{"formula": "monoclinic Ag", "sg": "#12", "xc": "rVV10", "average volume per atom [Å3/atom]": 18.1, "expt.": "Ag (Fm-3m): volume = 17.05 Å³/atom (293 K, diffraction)"}
{"formula": "Ga6AlN7", "sg": "C2/m", "xc": "GFN1-xTB (tight binding)", "average volume per atom [Å3/atom]": 11.0}
{"formula": "L10 NiCo", "sg": "P4/mmm", "xc": "PBEsol", "average volume per atom [Å3/atom]": 10.4}
{"formula": "trigonal WV3N4", "sg": "#164", "xc": "PBEsol", "average volume per atom [Å3/atom]": 8.8}
{"formula": "tetragonal Hf2Au", "sg": "#139", "case": "[100] axis strained uniaxially by -1.5%", "xc": "PBEsol", "average volume per atom [Å3/atom]": 19.8, "expt.": "unstrained Hf2Au (I4/mmm): volume = 20.19 Å³/atom (diffraction)"}
{"formula": "L12 Fe3Pt", "sg": "Pm-3m", "xc": "PBEsol", "average volume per atom [Å3/atom]": 12.5, "expt.": "volume = 14.49 Å³/atom (diffraction)"}
{"formula": "monoclinic B12GeC2", "sg": "#8", "xc": "PET-MAD-S 1.6 (machine-learned potential)", "average volume per atom [Å3/atom]": 8.1}
{"formula": "orthorhombic PtCdPb", "sg": "#74", "xc": "PET-OMat-S (machine-learned potential)", "average volume per atom [Å3/atom]": 22.6}
{"formula": "tetragonal ordered Cs0.5Rb0.5Os2O6", "sg": "#119", "case": "(001) biaxial strain, ε = -2%", "xc": "MACE-MPA-0 (machine-learned potential)", "average volume per atom [Å3/atom]": 14.7}
{"formula": "tetragonal Ga2AlSb3", "sg": "#119", "case": "(001) biaxial strain, ε = -2%", "xc": "MACE-MPA-0 (machine-learned potential)", "average volume per atom [Å3/atom]": 29.3}
{"formula": "trigonal ordered Ga0.5Al0.5N", "sg": "#156", "case": "[0001] axis strained uniaxially by +1%", "xc": "r2SCAN", "average volume per atom [Å3/atom]": 11.0}
{"formula": "cubic Zr4Co7Ge6", "sg": "#229", "case": "[001] axis strained uniaxially by -3%", "xc": "PBE", "average volume per atom [Å3/atom]": 14.2}